Computed values

DFT-PBE run on rock salt samarium(II) telluride, 4f electrons treated as valence finished: aggregate shear modulus = 24.0 GPa, E (polycrystalline average) = 58.8 GPa, polycrystalline Poisson's ratio ν = 0.224, c11 = 97.5 GPa, c12 = 4.5 GPa, c13 = 4.5 GPa
r²SCAN0 run on MAX-phase Ti2GeC finished: aggregate shear modulus = 124 GPa, E (polycrystalline average) = 303 GPa, polycrystalline Poisson's ratio ν = 0.222, c11 = 329 GPa, c12 = 95.3 GPa, c13 = 113 GPa
LAK run on orthorhombic osmium diboride (space group Pmmn, no. 59) finished: aggregate shear modulus = 183 GPa, E (polycrystalline average) = 460 GPa, polycrystalline Poisson's ratio ν = 0.254, c11 = 558 GPa, c12 = 167 GPa, c13 = 119 GPa [observed: Young's modulus = 410 GPa]
LAK run on niobium iron antimonide (space group F-43m, no. 216) finished: aggregate shear modulus = 88.2 GPa, E (polycrystalline average) = 225 GPa, polycrystalline Poisson's ratio ν = 0.274, c11 = 328 GPa, c12 = 84.5 GPa, c13 = 84.5 GPa
AM05 run on CdSb-type zinc monoantimonide finished: aggregate shear modulus = 31.4 GPa, E (polycrystalline average) = 78.8 GPa, polycrystalline Poisson's ratio ν = 0.254, c11 = 94.3 GPa, c12 = 32.5 GPa, c13 = 32.2 GPa [observed: shear modulus = 32.2 GPa (at 300 K, from ultrasonic elastic constants), Young's modulus = 80.6 GPa (single crystal, 300 K, Hill average of ultrasonic elastic constants), Poisson's ratio = 0.253 (single crystal, 300 K, Hill average of ultrasonic elastic constants)]
rVV10 run on lithium azide (space group C2/m, no. 12) finished: aggregate shear modulus = 14.3 GPa, E (polycrystalline average) = 38.5 GPa, polycrystalline Poisson's ratio ν = 0.346, c11 = 74.5 GPa, c12 = 23.5 GPa, c13 = 18.9 GPa
DFT (LDA) run on scheelite-type lead(II) tungstate finished: aggregate shear modulus = 24.8 GPa, E (polycrystalline average) = 67.6 GPa, polycrystalline Poisson's ratio ν = 0.365, c11 = 125 GPa, c12 = 87.7 GPa, c13 = 58.7 GPa
r²SCAN+rVV10 run on galenobismutite (PbBi2S4) finished: aggregate shear modulus = 22.5 GPa, E (polycrystalline average) = 55.1 GPa, polycrystalline Poisson's ratio ν = 0.226, c11 = 38.3 GPa, c12 = 30.0 GPa, c13 = 3.1 GPa